Simulation summary

Compound, Symmetry, Method, Result, experiment
Bi3SbSe6, P21/m, r2SCAN's bands fitted to HSE06's (with spin-orbit coupling), "band gap of the bands used, in HSE06 with spin-orbit coupling 0.86 eV", -
ZnAl2O4 spinel, -, HSE, volume 9.4 Å³/atom, volume 9.44 Å³/atom (diffraction)
Si3As4, I-42m, r²SCAN, electronic permittivity by r2SCAN 12.97, -
K2GeAs2, Ibam, r2SCAN+rVV10, density 3.31 g/cm³; energy above competing phases -25 meV/atom; cohesive energy 2.92 eV/atom, -
Ti2MoTl, P4/mmm, r²SCAN, energy of formation -0.14 eV/atom, -
Mg3ZnN, Pm-3m, anisotropic Eliashberg theory in r2SCAN, "superconducting temperature by anisotropic Eliashberg theory in r2SCAN, with any correction for spin-orbit coupling 0.5 K", -
Li2MgSiTe4, I-42m, HSE, calculated band gap 2.28 eV, -
ScNiSn, P-62m, r²SCAN, volume 17.5 Å³/atom, ScNiSn (Pnma): volume 18.03 Å³/atom (diffraction)